First-principles data

Task: estimate the r2SCAN meta-GGA result for MnLa$_{2}$O$_{2}$ (I4/mmm) (remark: not the ground state; doubtful: it relaxed to a cell whose proportions differ from the given one's by over 8%).
Answer: net magnetization 1.18 μB/atom

Q: What does HSE06 hybrid DFT give for BaMgB₂O₅ (C2, #5) (under biaxial strain of +0.5% in the (100) plane)?
A: The mean atomic volume is 13.4 Å3/atom.

Task: estimate the MACE-MPA-0 (machine-learned potential) result for Pd$_{2}$CaPSb (I4mm).
Answer: second-order elastic constant C$_{44}$ 13.49 GPa, Voigt-Reuss-Hill Poisson ratio ν$_{VRH}$ 0.404, longitudinal acoustic velocity (polycrystalline average) 3.836 km s⁻¹, speed of sound (shear waves, polycrystal) 1.542 km s⁻¹ and elastic Debye temperature θ$_{D}$ 191.6 K

Task: estimate the PET-OMat-S (machine-learned potential) result for TaSi$_{2}$C$_{3}$ (Imm2) (remark: without LO-TO splitting).
Answer: highest-frequency Γ mode without LO–TO splitting 749 cm⁻¹

Q: What does DFT (PBEsol) give for In$_{2}$BP$_{3}$ (I$\bar{4}$m2) (remark: doubtful)?
A: The κ$_{lat}$ ⊥ c at room temperature is 13.11 W/(m·K).

Q: What does DFT (PBEsol) give for MoSi2-type Ti2Pd (I4/mmm) (-4.5% biaxial strain in the (100) plane) (remark: without LO-TO splitting)?
A: The highest-frequency Γ mode without LO–TO splitting is 322 cm⁻¹.

Task: estimate the r2SCAN meta-GGA result for Pt$_{2}$Ir$_{2}$Sr$_{4}$C$_{3}$N (Fmmm).
Answer: lowest zone-center optical phonon frequency (negative if imaginary) 53.47 cm⁻¹

Q: What does SevenNet-0 (machine-learned potential) give for Cu$_{2}$CaSe$_{2}$ (P$\bar{3}$m1)?
A: The Hill shear modulus is 12.97 GPa, the Young's modulus (Voigt–Reuss–Hill average) is 36.31 GPa, the second-order elastic constant C$_{11}$ is 88.45 GPa, the second-order elastic constant C$_{12}$ is 47.49 GPa, the second-order elastic constant C$_{13}$ is 43.35 GPa and the second-order elastic constant C$_{33}$ is 98.18 GPa.

Task: estimate the r2SCAN meta-GGA result for Al$_{3}$AgSb$_{2}$Te$_{2}$ (P$\bar{4}$m2) (remark: without LO-TO splitting).
Answer: highest-frequency Γ mode without LO–TO splitting 345 cm⁻¹

Q: What does PET-OMat-S (machine-learned potential) give for BiMg$_{2}$N (R$\bar{3}$m)?
A: The Hill shear modulus is 26.82 GPa, the Young's modulus (Voigt–Reuss–Hill average) is 71.23 GPa, the second-order elastic constant C$_{11}$ is 168.8 GPa, the second-order elastic constant C$_{12}$ is 71.75 GPa, the second-order elastic constant C$_{13}$ is 4.60 GPa and the second-order elastic constant C$_{33}$ is 140.5 GPa.

Q: What does PET-OMat-S (machine-learned potential) give for beta-WB (Cmcm)?
A: The lowest zone-center optical phonon frequency (negative if imaginary) is 150.8 cm⁻¹.

Task: estimate the AFQMC result for wurtzite BP (P6$_{3}$mc).
Answer: cohesive energy E$_{c}$ 5.255 eV per atom
Experiment gives BP (F-43m) a cohesive energy of 5.14 eV per atom (with the zero-point energy taken out).

Q: What does PET-OMat-S (machine-learned potential) give for SnGe (C2/m)?
A: The mean atomic volume is 29.9 Å3/atom.

Task: estimate the HSE06 hybrid DFT result for MgCd$_{2}$S$_{2}$Te (Imm2).
Answer: calculated E$_{g}$ 1.97 eV

Q: What does DFT-LDA give for Al$_{3}$CuRu$_{2}$ (P4/mmm) (remark: without LO-TO splitting)?
A: The highest-frequency Γ mode without LO–TO splitting is 384 cm⁻¹.

Q: What does r²SCAN+rVV10 give for Ti$_{2}$As (P4/nmm)?
A: The mean atomic volume is 15.7 Å3/atom.